Computed values

According to rev-vdW-DF2, Hf2 S1 Se7 V2 in P3m1 (remark: doubtful: the cell isn't fully relaxed) has a volume of 22.0 Å³ per atom.

At the HSE06+D3(BJ) level, Al1 Br1 H1 I1 in P-3m1 shows a volume of 19.1 Å³ per atom.

At the r2SCAN+D3(BJ) level, Lu1 Se5 in Cmcm shows a volume of 26.7 Å³ per atom.

At the r²SCAN level, Ga3 N8 Sc5 in Cmmm shows a volume of 10.8 Å³ per atom.

At the PET-OMat-S+D3(BJ) (machine-learned potential) level, F1 N1 S1 in P-421c (under 1 GPa pressure) shows a volume of 13.8 Å³ per atom.

At the TM level, Ba2AlTaO6 (barium aluminum tantalate) in Fm-3m shows a volume of 12.7 Å³ per atom.

According to MACE-MPA-0 (machine-learned potential), Mg3 Rh2 in P-3m1 has a volume of 18.4 Å³ per atom.

According to PET-MAD-S 1.6 (machine-learned potential), U2 Zr1 in P6/mmm has a volume of 20.8 Å³ per atom.

Experimentally, AgNCO (R-3) has a volume of 16.27 Å³/atom (diffraction). At the rev-vdW-DF2 level, rhombohedral silver fulminate (AgNCO) shows a volume of 16.5 Å³ per atom.

At the MACE-MPA-0 (machine-learned potential) level, Sn3O4 in Pbam shows a volume of 16.7 Å³ per atom.

At the BEEF-vdW level, In2PbC in P63/mmc shows a volume of 22.4 Å³ per atom.

According to r²SCAN, Ag4TeS5 in I4/m (at 2.5 GPa) has a volume of 18.8 Å³ per atom.

According to HSE, Sc2BiSe in Pmmn has a volume of 23.4 Å³ per atom.

At the OFR2 level, C3 Si1 in Imm2 shows a volume of 9.2 Å³ per atom.

At the MACE-MPA-0 (machine-learned potential) level, Ba2 Br1 K1 O6 in R-3 (remark: doubtful) shows a volume of 15.5 Å³ per atom.

At the GGA-PBEsol level, Pd3 Sn4 in R-3m shows a volume of 20.8 Å³ per atom.

According to AM05, Co2 Ni1 Ti1 in P4/mmm (under 2.5 GPa pressure) has a volume of 11.0 Å³ per atom.

At the r²SCAN level, Ba3 Ga2 Ge2 in Immm shows a volume of 31.2 Å³ per atom.

At the WC level, GaAlPAs in P3m1 (-1.5% biaxial strain in the (0001) plane) shows a volume of 21.3 Å³ per atom.

At the HSE level, Ag3 As2 O8 Sc1 in C2/m (+0.8% biaxial strain parallel to (100)) shows a volume of 13.7 Å³ per atom.

At the SevenNet-l3i5 (machine-learned potential) level, As1 In6 N5 in P31m shows a volume of 17.8 Å³ per atom.

According to r²SCAN, Nb2Co2SiGe in P-4m2 has a volume of 14.9 Å³ per atom.

When ZnS (10-layer polytype, P63mc) is measured, the volume is 19.76 Å³/atom (diffraction). At the r²SCAN level, ZnS (zinc monosulfide) in P63/mmc shows a volume of 19.8 Å³ per atom.

According to r²SCAN, MgZr2Mo in P4/mmm has a volume of 20.6 Å³ per atom.